Computed values

| formula | symmetry | system | theory | remark | result | measured |
|---|---|---|---|---|---|---|
| tetragonal thallium monoselenide | - | - | BLYP | - | atomic volume 34 Å³/atom | volume 28.02 Å³/atom (diffraction) |
| CuSr2H6 | P-3m1, #164 | - | SevenNet-0 (machine-learned potential) | - | E_f -0.3 eV atom⁻¹ | - |
| Cd6SSe2Te3 | Pmm2, #25 | - | r²SCAN | doubtful | average ε_∞ 7.012; orientationally averaged refractive index in the long-wavelength limit 2.648 | - |
| Bi2MgO4 | C2/m, #12 | external pressure of 6 GPa | SevenNet-l3i5 (machine-learned potential) | - | atomic volume 13 Å³/atom | - |
| InK4BrCl4 | Cm, #8 | -1.2% biaxial strain parallel to (001) | r²SCAN | - | longest In–neighbour distance in the first coordination sphere 3.265 Å; (001) out-of-plane strain 0.944 % | - |
| Mo3Co4 | I4/mmm, #139 | - | MACE-MPA-0 (machine-learned potential) | - | E_f 0.1 eV atom⁻¹ | - |
| silver copper sulfide (AgCuS) | Cmcm, #63 | -3% biaxial strain parallel to (001) | r²SCAN | - | elastic strain energy 18.31 meV per atom; mean in-plane stress σ_∥ (positive = tensile) -5.583 GPa | - |
| Zn8Si | I4/mmm, #139 | - | r²SCAN | doubtful: the k-mesh, or the interpolation on it, may be too coarse | DOS within ~0.2 eV of E_F 0.260 states/eV per atom | - |